Computed values

Task: estimate the v2-sregTM result for cinnabar cadmium(II) telluride (under +1.5% shear between [11-20] and [1-100]).
Answer: computed smallest direct gap 0.705 eV
As measured, unstrained CdTe (F-43m) has a band gap of 1.44 eV.

Task: estimate the GW (G0W0@r²SCAN) result for Pb5ZnS3Te3 [P3m1] (on the lattice of Pb5CdS3Te3).
Answer: computed smallest direct gap 1.228 eV and median energy of the optical transitions 2.975 eV

Q: What does DFT-PBEsol give for monoclinic LuTaN₂O [P2₁/c] (with the lattice vectors of LaTaN₂O)?
A: The computed smallest direct gap is 1.901 eV.

Task: estimate the DFT-HSE06 result for trigonal ScInPbCl₆ [P312] (uniaxially strained by +0.5% along [0001]).
Answer: computed smallest direct gap 4.437 eV

Task: estimate the TM result for orthorhombic YSiNO₂ [Imma].
Answer: computed smallest direct gap 2.502 eV

Q: What does DFT-PBEsol give for orthorhombic Sr₃SiO [Imma] (remark: doubtful: the gap is so narrow that the bands may be crossed or inverted)?
A: The computed smallest direct gap is 0.061 eV.
Experimentally, Sr3SiO (Pnma) has an optical gap of 0.84 eV (from a Tauc plot for a direct gap, at room temperature, by diffuse reflectance, on a pressed powder).

Task: estimate the DFT-PBEsol result for a 2D sheet of ordered MoS₁.₅Te₀.₅.
Answer: computed smallest direct gap 1.532 eV

Task: estimate the DFT-HSE06 result for Pb4SbAsBr2 [I-4m2] (+4.5% biaxial strain in the (001) plane, other dimensions held).
Answer: computed smallest direct gap 0.427 eV

Q: What does TASK give for monoclinic LuTaSe₄ [P2/c]?
A: The computed smallest direct gap is 1.287 eV.

Q: What does DFT-HSE06 give for CsAlS2 [C2/c] (on the lattice of CsAlSe2)?
A: The computed smallest direct gap is 4.120 eV, the shear modulus (Hill average) is 4.78 GPa, the Young's modulus (Hill average) is 12.15 GPa, the Poisson's ratio (Hill average) is 0.270, the longitudinal speed of sound in a polycrystal is 2.409 km/s and the transverse speed of sound in a polycrystal is 1.353 km/s.

Q: What does EV93 give for C12H16Cl4N2O6Pt [P-1] (at 4 GPa)?
A: The computed smallest direct gap is 1.437 eV.

Q: What does DFT-PBEsol give for rhombohedral Li₇TaO₆ [R3] (+1% (10-10) biaxial strain)?
A: The computed smallest direct gap is 4.630 eV.